## BiKS2 (space group C2/c, #15)
HSE results
computed VBM–CBM gap: 2.08 eV
measured: BiKS2 (R-3m): band gap = 1.55 eV (powder, diffuse reflectance)

## RbKCeTeO6 (space group R3)
HSE results
computed VBM–CBM gap: 3.85 eV

## CaCN2 (space group R-3m, #166)
evGW0 results
computed VBM–CBM gap: 5.99 eV

## PdRb2Cl6 (space group P-3m1, #164)
HSE results
computed VBM–CBM gap: 2.38 eV

## Bi2LaO4Cl (space group P4/mmm, #123)
HSE results
computed VBM–CBM gap: 2.17 eV
measured: Bi2LaO4Cl (P21/c): band gap = 2.79 eV (powder, optical absorption edge)

## BeZnBr4 (space group I222, #23)
G0W0 with spin-orbit coupling results
computed VBM–CBM gap: 6.57 eV

## CsBiTe (space group P4/nmm)
HSE results
computed VBM–CBM gap: 0.00 eV

## LiRb2Cl3 (space group P4/nmm, #129)
r2SCAN+rVV10 results
computed VBM–CBM gap: 5.63 eV

## SnBi2Te4 (space group R-3m, #166)
HSE results
computed VBM–CBM gap: 0.83 eV

## Hg2SiTe4 (space group I-4, #82)
DD-r2SCANH with spin-orbit coupling results
computed VBM–CBM gap: 1.03 eV

## Rh2BaB2 (space group I4/mmm, #139)
GGA-PBEsol results
computed VBM–CBM gap: 0.00 eV

## GaLaCaO4 (space group Cmc21, #36)
HSE results
computed VBM–CBM gap: 5.43 eV